Calculated properties

crystal, symmetry, case, theory, remark, result, measured
LiGeP, R3m, -, PBEsol, -, B0 44 GPa, -
PbGe9, Cm, -, HSE06, -, average volume per atom 24.5 Å3/atom, -
Al4Cu2Ru, I4/mmm, -, MACE-MPA-0 (machine-learned potential), without LO-TO splitting, maximum zone-center phonon frequency (no LO-TO splitting) 369 cm-1, -
Ga3AlP2Sb2, Cmm2, -, rVV10+SOC, without LO-TO splitting, maximum zone-center phonon frequency (no LO-TO splitting) 365 cm-1, -
InAl6P6As, R3m, -, PBEsol, -, formation energy per atom -0.49 eV/atom, -
Mg3HgZn2S2Se4, P1, -, r2SCAN+D4, doubtful, mh* (harmonic average over directions) 0.447 m_0, -
ZnBeS2, P-4m2, +1.5% uniaxial deformation along [001], r2SCAN, -, average volume per atom 17.0 Å3/atom, -
Cd2SnGeP4, I-4, -, HSE06, -, calculated lowest direct band-gap energy E_dir 1.407 eV, -
FeSr2O2F2, I4/mmm, -, MS-B86bl, doubtful: it includes the strain energy of another functional's geometry, formation energy per atom -2.65 eV/atom, -
ordered In0.5Ga0.25Al0.25N, P3m1, -, r2SCAN, -, cell parameter a 3.336 Å; c lattice constant 10.95 Å; crystal density 6.015 g/cm3; mean nearest-neighbor separation 1.989 Å, -
MgBa3O4, Pmmm, -, rigid-ion Morse (force field), -, lowest zone-center optical phonon frequency (negative if imaginary) -248.7 cm-1, -
ZnAgHf, P4/nmm, -, revTPSS, -, DOS within ~0.2 eV of EF 0.502 states/eV per atom, -
BiNa2RbBr6, R3, -, r2SCAN+D3(BJ)-ATM, -, average volume per atom 33.9 Å3/atom, -
Ga2AuMgBa, Imm2, -, HSE06, -, average volume per atom 23.9 Å3/atom, -
Zn3Cd3S2Te4, Cm, "(001) biaxial strain, ε∥ = +1.5%, ε⊥ = 0", PET-OMAD-S (machine-learned potential), -, total energy per atom referenced to zero strain 4.290 meV/atom; average in-plane stress (σxx + σyy)/2 (tensile > 0) 1.569 GPa, -
VW3CN, Imm2, -, PBEsol, -, average volume per atom 11.6 Å3/atom, -
Cd2Mg2S3Se, Pmm2, -, LDA+U, -, calculated lowest direct band-gap energy E_dir 1.521 eV, -
TiCu2BaO3Se, P1, -, PBEsol, -, G_VRH 15.83 GPa; VRH Young's modulus 43.05 GPa; νH 0.360; longitudinal sound velocity vl (polycrystalline) 3.629 km/s; polycrystalline transverse sound velocity 1.697 km/s, -
LaBaS2F, P4/nmm, "(100) biaxial strain, ε∥ = +1%, ε⊥ = 0", PET-OMat-S (machine-learned potential), without LO-TO splitting, maximum zone-center phonon frequency (no LO-TO splitting) 348 cm-1, -
WMo3N4, P3m1, -, AM05, doubtful: it includes the strain energy of another functional's geometry, formation energy per atom -0.19 eV/atom, -
Mg3CaP2N6, P1, -, PBEsol, -, static dielectric constant κ 10.1, -
MoTa4Nb3, P4/mmm, -, PBEsol, -, C33 294.6 GPa; C44 47.24 GPa; νH 0.380; longitudinal sound velocity vl (polycrystalline) 4.578 km/s; polycrystalline transverse sound velocity 2.012 km/s; Debye temperature ΘD from the average sound velocity 261.8 K, -
tetragonal MoSrO4, -, -, r2SCAN+D3(BJ)-ATM, -, average volume per atom 14.5 Å3/atom, volume 14.71 Å³/atom (diffraction)
Hf2LiN3, P-3m1, -, LDA, -, average volume per atom 11.1 Å3/atom, -